Computed values

We ran anisotropic Eliashberg theory in r2SCAN on ordered Zr0.25Ti0.75As (P3m1) and found that its superconducting temperature by anisotropic Eliashberg theory in r2SCAN, with any correction for spin-orbit coupling is 0.0 K.

When La4Pb2O (I4/mmm) is calculated with r2SCAN, from the optical spectrum, the plasma energy of the free electrons is 2.16 eV.

When ordered Mg0.4Cd0.2Zn0.4S (I-4m2) is calculated with DFT-r2SCAN, the bulk modulus is 67 GPa.

Measurements on Al3BC3 (phase not stated) find a density of 2.58 g/cm³ (ceramic). When Al3BC3 (P63/mmc) is calculated with DFT-r2SCAN, the density is 2.67 g/cm³, the energy above competing phases is 6 meV/atom and the cohesive energy is 5.90 eV/atom.

Experimentally, Tl2Hg3Se4 (C2/c) has an optical gap of 1.57 eV (at an unstated temperature). When Tl2Hg3Se4 (C2/c) is calculated with DFT-HSE06, the calculated least direct gap is 1.95 eV and the calculated band gap with spin-orbit coupling is 1.78 eV.

When the (100) facet of BaBi3 (Pm-3m) is calculated with r2SCAN+rVV10, the surface energy is 0.58 J/m².

When CuGeSiP3 (Cc) is calculated with r2SCAN+rVV10, the magnetic moment is 0.00 μB per atom.

We ran Meep, on r2SCAN+U with the gap of HSE06 on Cu5O2(AsO4)2 (P-1) and found that its wire-grid extinction ratio at 193 nm is 11.9 dB and its wire-grid transmittance at 193 nm is 49 %.

When the (10-12) facet of 211 MAX phase chromium aluminum carbide (spin polarization neglected) is calculated with DFT-PBEsol, the surface energy is 2.62 J/m².

We ran r2SCAN+U+rVV10 on ZrVCl6 (P-31c) (remark: without scattering by spins) and found that its lattice thermal conductivity along a at 300 K by the Boltzmann equation in r2SCAN+U is 2.90 W/(m K), its lattice thermal conductivity along b at 300 K by the Boltzmann equation in r2SCAN+U is 2.90 W/(m K), its lattice thermal conductivity along c at 300 K by the Boltzmann equation in r2SCAN+U is 0.69 W/(m K), its mean lattice thermal conductivity with one isotope of each element at 300 K by the Boltzmann equation in r2SCAN+U is 2.19 W/(m K) and its lattice thermal conductivity in r2SCAN+U with dispersion forces at 300 K in the best direction is 2.9 W/(m K).

When zinc-blende gallium arsenide (F-43m) is calculated with PBEsol, with HSE06's band energies, the ambipolar mobility is 907 cm²/(V s).

We ran G0W0 from r2SCAN, before the exciton on β-sodium gallate and found that its calculated band gap by G0W0, before the exciton is 5.79 eV.

When Y4N3 (R-3m) is calculated with DFT-r2SCAN, the volume is 17.4 Å³ per atom.

We ran r2SCAN+rVV10 on the (101) surface of BaMnTe2 (Pnma) and found that its surface energy is 0.43 J/m².

When KCuO (I4/mmm) (gap: G0W0, wavelength: 193, thickness: 500) is calculated with r2SCAN+U, the calculated Kane energy of the transition across the least direct gap is 0.00 eV.

We ran DFT-r2SCAN on Sc6Bi5Te (P-62m) and found that its magnetic moment is 0.00 μB per atom.

When ZnAlSbTe (R3m) is calculated with HSE06, with r2SCAN's spin-orbit correction, the calculated band gap in the photodiode is 1.83 eV.

Experiment gives Ca3(PO4)2 (R-3m) a bulk modulus of 100.2 GPa (powder, 300 K, synchrotron XRD in diamond-anvil cell to 40 GPa). We ran DFT-r2SCAN on γ-tricalcium phosphate and found that its bulk modulus is 113 GPa.

We ran r2SCAN, for the best-conducting or the mean polarisation on CrV2Te4 (Cm) (remark: above a zero of ε1 at 0.36 eV that is too damped to count) and found that its energy of the lowest plasmon for the best-conducting or the mean polarisation is 17.59 eV.

Experiment gives ScNi6Ge6 (P6/mmm) a density of 7.72 g/cm³. We ran DFT-r2SCAN on ScNi6Ge6 (P6/mmm) and found that its density is 8.04 g/cm³, its energy above competing phases is 41 meV/atom, its cohesive energy is 4.61 eV/atom and its states at Fermi level is 0.30 per eV per atom.

We ran DFT-r2SCAN on the (11-1) surface of CaGa2O4 (P21/c) and found that its surface energy is 1.22 J/m².

We ran DFT-r2SCAN on Mg2AuTaO6 (P21/m) and found that its volume is 11.4 Å³ per atom.

We ran DFT-HSE06 on lithium disilicate (Pbcn) and found that its magnetic moment is 0.00 μB per atom.

We ran r2SCAN+rVV10 on the (10-17) facet of rhombohedral molybdenum diboride and found that its surface energy is 3.23 J/m².

When ErMn6Sn6 (P6/mmm) is calculated with DFT-r2SCAN, the density is 8.06 g/cm³, the energy above competing phases is 1 meV/atom and the states at Fermi level is 0.52 per eV per atom.

When Sr2Ni3 (Cmce) is calculated with DFT-r2SCAN, the volume is 20.0 Å³ per atom.

We ran DFT-r2SCAN on Ti6BN3 (P21/m) and found that its bulk modulus is 211 GPa.

Experiment gives ZnSnO3 (R3c) a band gap of 3.4 eV. When LiNbO3-type ZnSnO3 (R3c) is calculated with DFT-HSE06, the calculated least direct gap is 3.15 eV and the calculated band gap with spin-orbit coupling is 3.14 eV.

When HgGeTe (Imm2) is calculated with r2SCAN+rVV10, the shear modulus is 12 GPa and the Young's modulus is 34 GPa.

When CsZnScTe3 (Cmcm) is calculated with r2SCAN+rVV10, the density is 5.19 g/cm³, the energy above competing phases is -25 meV/atom and the cohesive energy is 3.56 eV/atom.

When LiMgCr4Se8 (F-43m) is calculated with DFT-r2SCAN, the calculated band gap is 0.00 eV.

When Ru2CuAl3 (P-3m1) is calculated with r2SCAN, for the best-conducting or the mean polarisation (remark: above a zero of ε1 at 1.34 eV that is too damped to count), the energy of the lowest plasmon for the best-conducting or the mean polarisation is 20.96 eV.